First-principles data

Crystal; Space group; System; Theory; Remark; Highest zone-center phonon [cm⁻¹]; experiment
NiCo3Rh2Ti2; Fmmm; -; PET-MAD-S 1.6 (machine-learned potential); without LO-TO splitting; 295; -
AlZn2MgCa; I-4m2; -; PBEsol; without LO-TO splitting; 276; -
Li2RbSbBr6; R-3; -; PBEsol; without LO-TO splitting; 269; -
WPtS3Se; P3m1; -; r2SCAN+rVV10; without LO-TO splitting; 355; -
Re2NbZr; P4/mmm; [100], [001] shear strain component = +1.12%; HSE06; without LO-TO splitting; 293; -
NbLuO4; P4/nbm; -; SevenNet-l3i5 (machine-learned potential); without LO-TO splitting; 746; -
LiN3; C2/m; -; PBEsol; without LO-TO splitting; 2235; highest zone-centre phonon = 2092 cm⁻¹ (infrared-active asymmetric azide stretch)
8H-ZnS; -; -; PET-OMat-S (machine-learned potential); without LO-TO splitting; 328; ZnS (F-43m): highest zone-centre phonon = 276.9 cm⁻¹ (inelastic neutron scattering at room temperature)
RuNaF6; R-3; -; HSE06; "doubtful: it relaxed to a cell whose proportions differ from the given one's by over 8%; without LO-TO splitting"; 687; -
Ta6O; C2/m; +1.2% biaxial strain in the (001) plane; PBEsol; without LO-TO splitting; 649; -
Pd4Nb; I4/m; -1.5% biaxial (001) strain at constant perpendicular cell length; PBEsol; without LO-TO splitting; 217; -
B5P3BiSb; R3m; -; PET-OMat-S (machine-learned potential); without LO-TO splitting; 772; -
Sc2AlF9; P-3m1; -1.6% biaxial strain in the (0001) plane; r²SCAN; without LO-TO splitting; 716; -
zincblende CdO; -; -; PBEsol; without LO-TO splitting; 337; CdO (rocksalt, Fm-3m): highest zone-centre phonon = 262 cm⁻¹ (infrared measurements)
Mo2NbTiO6; R3; -; r²SCAN; without LO-TO splitting; 610; -
β-ZrBaP2O8; -; -; PBEsol; without LO-TO splitting; 1171; -
Sn2BaTe3; C2/c; -; r²SCAN; without LO-TO splitting; 151; -
D022 Al3Ta; -; (001) in-plane biaxial strain of +2%; HSE06; without LO-TO splitting; 336; -
InAuGe; F-43m; -; PET-OMAD-S (machine-learned potential); without LO-TO splitting; 135; -
ZnCuAgSiS4; I-4; -; HSE03+SOC; without LO-TO splitting; 508; -
NiCuCa2Ge2; P-4m2; -; HSE06; without LO-TO splitting; 222; -
CsCaP; P4/nmm; -; BEEF-vdW; without LO-TO splitting; 229; -
In3Pd2; P-3m1; -2.4% biaxial (0001) strain at constant perpendicular cell length; PET-OMat-S (machine-learned potential); without LO-TO splitting; 177; -
CuScOS; P4/nmm; -; r²SCAN; without LO-TO splitting; 592; -